Computed values

Compound & Symmetry & Case & Functional & Remark & Result & expt. \\
\hline
HP1-SiS2 & P21/c & +1.6% uniaxial strain along [010] & HSE06+D3 & - & lattice constant a 6.322 Å; lattice constant b 8.021 Å; lattice constant c 5.834 Å; density 2.124 g/cm³; mean distance to the nearest neighbour 2.123 Å; shortest distance from Si to its first shell of neighbours 2.121 Å & unstrained SiS2 (Ibam): density 2020 kg/m³ (298 K) \\
Ga$_{2}$Al$_{2}$B$_{3}$P$_{7}$ & I$\bar{4}$m2, No. 119 & - & PET-OMAD-S (machine-learned potential) & - & formation energy -0.26 eV per atom & - \\
ordered AlP$_{0.25}$As$_{0.5}$Sb$_{0.25}$ & R3m, No. 160 & - & MS0 & - & computed band gap 0.96 eV & - \\
Ca$_{6}$AgAuSn$_{4}$ & I4/mmm, No. 139 & - & hybrid DFT (HSE06) & - & formation energy -0.59 eV per atom & - \\
TiNbC$_{2}$ & R3m, No. 160 & - & r²SCAN+rVV10 & - & volume 11.0 Å³ per atom & - \\
HgWO$_{4}$ & C2/c, No. 15 & - & DFT-PBEsol & - & formation energy -1.60 eV per atom & formation enthalpy -937 kJ/mol, or -1.62 eV/atom (298 K) \\
Lu & P6$_{3}$/mmc, No. 194 & under biaxial strain of +3% in the (11$\bar{2}$0) plane & DFT-PBEsol & - & lowest optical phonon at the zone centre (negative if imaginary) 67.06 cm⁻¹; electron-phonon coupling constant λ 0.598; electrons' mean free path at 300 K 2.384 nm & unstrained Lu (P63/mmc): electron–phonon coupling constant 0.31 \\
IrSnTe & P2$_{1}$/c, No. 14 & under biaxial strain of -1.5% in the (001) plane & PET-OMat-S (machine-learned potential) & - & volume 22.7 Å³ per atom & - \\
AgIn$_{2}$SnBi & P3m1, No. 156 & - & DFT-PBEsol & without LO-TO splitting & highest zone-center phonon frequency 135 cm⁻¹ & - \\
MnCu$_{2}$Al$_{3}$ & Cmmm, No. 65 & - & DFT-PBEsol & - & formation energy -0.23 eV per atom & - \\
MgTe & F$\bar{4}$3m, No. 216 & -2.4% [001] uniaxial strain & DSH & - & computed band gap 3.67 eV & unstrained MgTe (F-43m): band gap 3.67 eV (2 K) \\
Cs$_{2}$CdO$_{2}$ & I4/mmm, No. 139 & - & DD-RSH-CAM & - & computed band gap 4.57 eV & - \\
CaMgSeS & Amm2, No. 38 & -1.2% [010] uniaxial strain & DFT (r2SCAN) & - & computed band gap 3.19 eV & - \\
ScSbO4 & Cmmm & - & DFT (r2SCAN) & - & computed smallest direct gap 2.349 eV & - \\
K$_{2}$HgSnSe$_{4}$ & I$\bar{4}$2m, No. 121 & - & DFT (r2SCAN) & - & lowest optical phonon at the zone centre (negative if imaginary) 35.99 cm⁻¹; mean electronic relative permittivity 5.741; long-wavelength refractive index (mean over directions) 2.396 & - \\
ordered BaTe$_{0.25}$Se$_{0.75}$ & R$\bar{3}$m, No. 166 & - & SevenNet-l3i5 (machine-learned potential) & - & lowest optical phonon at the zone centre (negative if imaginary) 37.64 cm⁻¹ & - \\
WCo$_{3}$AlCu & I4/mmm, No. 139 & - & HSE12s & doubtful: the cell isn't fully relaxed & density of states within about 0.4 eV of the Fermi level 0.309 states/eV per atom; spin polarisation near the Fermi level -1.66 %; largest spin moment on one atom 1.988 μB & - \\
Cu3BiTe4 & I4/mmm & - & mBEEF & - & density of states within about 0.2 eV of the Fermi level 0.561 states/eV per atom & - \\
Ta$_{2}$Au$_{3}$ & P4/nmm, No. 129 & - & DFT-PBEsol & doubtful: the cell is unstable against strain in DFT & elastic constant C11 205.5 GPa; elastic constant C12 249.7 GPa; elastic constant C13 173.4 GPa; elastic constant C33 313.9 GPa; elastic constant C44 100.3 GPa & - \\
ScRuGa & P$\bar{6}$2m, No. 189 & - & hybrid DFT (HSE06) & - & density of states within about 0.2 eV of the Fermi level 0.338 states/eV per atom & - \\
Sc2AgGa3 & P3m1 & - & DFT-PBEsol & - & lowest optical phonon at the zone centre (negative if imaginary) 104.2 cm⁻¹; resistivity from phonons at 300 K (in the basal plane) 20.25 μΩ cm; resistivity from phonons at 300 K (along c) 57.61 μΩ cm; electron-phonon coupling constant λ 0.157; electrons' mean free path at 300 K 12.13 nm & - \\
MoIr3 & P63/mmc & - & HSEsol+SOC & - & computed band gap 0.00 eV & - \\
Sn2Pb3Si3 & Cmm2 & -0.5% biaxial strain in the (001) plane & PBEsol+D3(BJ) & - & density of states within about 0.2 eV of the Fermi level 0.175 states/eV per atom & - \\
Ti3VC4 & Pm-3m & - & hybrid DFT (HSE06) & doubtful: it includes the strain energy of another functional's geometry & formation energy -0.90 eV per atom & - \\